DFT results

- anti-CdCl2-type Cs₂O (R3̄m, no. 166): DFT-PBEsol theoretical VBM–CBM gap 0.93 eV; vs experiment: band gap 2.0 eV (approximate)
- epsilon-GaTe (P6̄m2, no. 187): hybrid DFT (HSE06) theoretical VBM–CBM gap 0.81 eV; vs experiment: GaTe (monoclinic layered, C2/m): band gap 1.66 eV (photoluminescence)
- alpha-LiAlO2 (R-3m), (11-20) surface, 9.8 Å film: DFT-PBE theoretical VBM–CBM gap 3.50 eV
- HfSnO₄ (hafnium tin oxide) (Cmmm, no. 65): BLYP theoretical VBM–CBM gap 2.23 eV
- Al₂NP(112̄0) surface (P3m1, no. 156), 3.5 Å thick: DFT (r2SCAN) theoretical VBM–CBM gap 3.08 eV
- Ba2Si (Fm-3m), (111) surface, 18.5 Å film: hybrid DFT (HSE06) (remark: doubtful: the step to a band edge, which was taken from another method's bands, may not hold here) theoretical VBM–CBM gap 0.54 eV
- W₃SeS₅, 2D slab: hybrid DFT (HSE06) theoretical VBM–CBM gap 2.43 eV
- AlSb (aluminum antimonide), (110) surface slab, approx. thickness 9 Å, N instead of the outermost Sb: DFT-PBEsol theoretical VBM–CBM gap 0.00 eV
- Ba2N2C2S2ICl (Pm): optB88-vdW theoretical VBM–CBM gap 4.04 eV
- VCrO₂Cl₂ (Pmm2, no. 25), 2D slab, 3-layer-thick film: rev-vdW-DF2 theoretical VBM–CBM gap 0.00 eV
- MgZnSe₂ (magnesium zinc selenide) (P6₃mc, no. 186), (101̄0) face, 10.8 Å thick: DFT (LDA) theoretical VBM–CBM gap 1.79 eV
- Ge2Si (C2/m), (100) surface, 17.8 Å film, hydrogen-capped: GLLB-SC theoretical VBM–CBM gap 1.27 eV
- MgZnO₂ (magnesium zinc oxide) (R3̄m, no. 166): HSE06@PBE theoretical VBM–CBM gap 4.47 eV; vs experiment: MgZnO2 (alloy, P63mc): band gap 4.5 eV (film)
- Ca₂Cd₆SiGe (P4mm, no. 99): DFT-PBEsol theoretical VBM–CBM gap 0.00 eV
- Pb₃ZrHfSnO₉ (Pm, no. 6): DFT-PBEsol theoretical VBM–CBM gap 2.70 eV
- Ru, (0001) surface slab, approx. thickness 9 Å, Mo instead of the outermost Ru: PBEsol+SOC theoretical VBM–CBM gap 0.00 eV
- TiSiO₄(100) surface (Cmmm, no. 65), 9.4 Å thick: DFT-PBE theoretical VBM–CBM gap 0.69 eV
- Ga₂AlAs₃ (gallium aluminum arsenide) (P3m1, no. 156), (112̄0) face, 8.0 Å thick: hybrid DFT (HSE06) theoretical VBM–CBM gap 1.68 eV
- rutile GeO₂: hybrid DFT (HSE06) theoretical VBM–CBM gap 3.03 eV; vs experiment: band gap 4.68 eV (rutile, 10 K, optical absorption)
- W₄GaS₈ (tungsten gallium sulfide) (F4̄3m, no. 216), (001) face, 14.7 Å thick: PW91 theoretical VBM–CBM gap 0.00 eV
- Ta2ZrPtSe8 (C2): DFT (r2SCAN) theoretical VBM–CBM gap 0.00 eV
- BeCd4Se2Te3 (Cm), (010) surface, 4.3 Å film: DFT-PBEsol theoretical VBM–CBM gap 2.14 eV
- InGa₂AlAs₃N (Cm, no. 8): DFT-PBEsol theoretical VBM–CBM gap 0.00 eV
- Al3P2As (P3m1): PBE+D3 theoretical VBM–CBM gap 1.34 eV
- AlVO₄ (aluminum vanadium oxide) (I4̄m2, no. 119), (100) face, 5.5 Å thick: DFT-PBEsol theoretical VBM–CBM gap 0.67 eV
- zinc-blende CdS (F-43m): DFT (r2SCAN) theoretical VBM–CBM gap 1.53 eV; vs experiment: band gap 2.42 eV (sphalerite, 298 K)
- InGaSe2 (P-3m1), sheet, 2 layers: hybrid DFT (HSE06) theoretical VBM–CBM gap 1.89 eV
- Nb-W-Mo compound NbWMo (Fmm2, no. 42), (010) face, 6.8 Å thick: DFT (r2SCAN) theoretical VBM–CBM gap 0.00 eV
- Bi2Te3 (R-3m), sheet, 2 layers: HSE06@PBE theoretical VBM–CBM gap 0.83 eV; vs experiment: Bi2Te3 (R-3m): band gap 0.5 eV (film, 1 layer, In situ ARPES)
- ZrVSi2 (Pmn21): DFT (LDA) theoretical VBM–CBM gap 0.00 eV
- W₂S₃Se (P2/m, no. 10): PBE+D3(BJ) theoretical VBM–CBM gap 0.80 eV
- SiGe₅N₈ (I4̄, no. 82): DFT-PBEsol theoretical VBM–CBM gap 2.21 eV